Computed values

crystal & symmetry & system & theory & result & measured \\
\hline
monoclinic K2MnI6 & P21/c & - & r2SCAN & mass density 4.21 g/cm3; E_compound − E_competing phases 51 meV per atom; cohesive energy 2.38 eV/atom & - \\
monoclinic NaAgHgO2 & Cc & gap: HSE06, wavelength: 589, thickness: 500 & r2SCAN+rVV10 & calculated Kane energy at the minimum direct band gap 0.21 eV & - \\
hexagonal Sr3CoO5 & P63mc & - & r2SCAN+U & atomic volume 15.3 Å³/atom & - \\
Li2TcI6 & P-31m & - & r2SCAN+rVV10 & heat of formation -0.66 eV/atom & - \\
hexagonal V2InN & P63/mmc & ISPIN = 1 & r2SCAN & heat of formation -0.70 eV/atom & - \\
PbW3O9 & P6/mmm & - & r2SCAN & net magnetic moment μ 0.00 μB per atom & - \\
TlBaAsO4 & Pnma & - & HSEsol & heat of formation -1.92 eV/atom & - \\
tetragonal CsCuMgTe2 & I-4m2 & - & PBE & mass density 4.87 g/cm3; E_compound − E_competing phases -42 meV per atom; cohesive energy 2.87 eV/atom & - \\
orthorhombic Rb2LiCuCl6 & Pnnm & - & r2SCAN+rVV10 & highest magnetic moment on any atom 0.81 Bohr magnetons; saturation magnetization 0.00 T; energetic preference for ferromagnetism over the lowest-lying alternative ordering -16 meV per magnetic atom & - \\
tetragonal Zn3BeS4 & I-42m & - & r2SCAN+rVV10 & mass density 3.85 g/cm3; E_compound − E_competing phases 10 meV per atom; cohesive energy 3.68 eV/atom & - \\
monoclinic nickel diphosphate & C2/m & - & r2SCAN+U & highest magnetic moment on any atom 1.74 Bohr magnetons; saturation magnetization 0.00 T; energetic preference for ferromagnetism over the lowest-lying alternative ordering -2 meV per magnetic atom & - \\
NaCl-type barium monoxide & - & - & r2SCAN+rVV10 & heat of formation -2.83 eV/atom & formation enthalpy -548 kJ/mol (298.15 K) \\
Na2PdTe2 & Cmc21 & - & HSE06 & calculated min. direct gap 1.65 eV; mass density 4.91 g/cm3; E_compound − E_competing phases -11 meV per atom & - \\
orthorhombic CuAuS & Cmme & - & HSE06+D3 & atomic volume 17.4 Å³/atom & - \\
hexagonal lanthanum trihydride & P63cm & - & r2SCAN & heat of formation -0.68 eV/atom & - \\
orthorhombic Mg3Co4Ge4 & Immm & - & r2SCAN & net magnetic moment μ 0.00 μB per atom & - \\
Cs2CaI2Cl2 & I4/mmm & - & HSE06 & calculated bandgap energy 5.41 eV & - \\
hexagonal Pd5Sn3 & P63/mcm & - & r2SCAN & atomic volume 18.1 Å³/atom & - \\
K2CuTaS4 & Fddd & - & HSE06 & heat of formation -1.19 eV/atom & - \\
SnBr4 & P21/c & - & HSE06 & calculated bandgap energy 3.65 eV & - \\
CaBiF7 & Cmcm & - & r2SCAN & net magnetic moment μ 0.00 μB per atom & - \\
cubic Cs2LiInF6 & Fm-3m & - & HSE06 & heat of formation -2.83 eV/atom & - \\
rhombohedral LaPt5Sn & R-3m & - & r2SCAN & mass density 15.57 g/cm3; E_compound − E_competing phases 44 meV per atom; cohesive energy 5.86 eV/atom; N(EF) 0.70 per eV per atom & - \\
hexagonal NiZr2NbTe6 & P6322 & - & LDA & calculated bandgap energy 0.00 eV & - \\
tetragonal lithium hexafluorotitanate & P42/mnm & - & r2SCAN+U & atomic volume 10.6 Å³/atom & volume 10.64 Å³/atom (diffraction) \\
beta-BaCu2S2 & - & element: Cu & PET-MAD, harmonic (on a structure that the potential relaxed and DFT didn't) & frequency of the softest zone-centre optic mode with a machine-learning interatomic potential (negative when imaginary) 76 1/cm; ω_max(Γ) (MLIP, no LO-TO splitting) 296 1/cm; minimum phonon frequency over cell-doubling q-points with a machine-learned interatomic potential (negative values denote imaginary frequencies) 53 1/cm; frequency of the most unstable phonon mode with a machine-learned interatomic potential (negative, or 0 if all modes are stable) 0 1/cm; MLIP maximum phonon frequency 296 1/cm; ⟨ωph⟩ (ML potential) 143 1/cm & - \\
CdThBr6 & P-31c & - & r2SCAN+rVV10 & net magnetic moment μ 0.00 μB per atom & - \\
orthorhombic Li3CuS2 & Ibam & - & r2SCAN+rVV10 & heat of formation -1.17 eV/atom & - \\
Na7LiGe4O12 & P2/m & - & r2SCAN & mass density 4.45 g/cm3; cohesive energy 4.37 eV/atom & - \\
rhombohedral RbBe4Sb3 & R-3m & - & r2SCAN & G-modulus 25 GPa; tensile modulus 63 GPa & - \\
tetragonal K2HgO2 & I4/mmm & - & HSE06 & calculated bandgap energy 3.49 eV & - \\
Al2Si2O5F4 & Cm & - & r2SCAN & heat of formation -3.36 eV/atom & - \\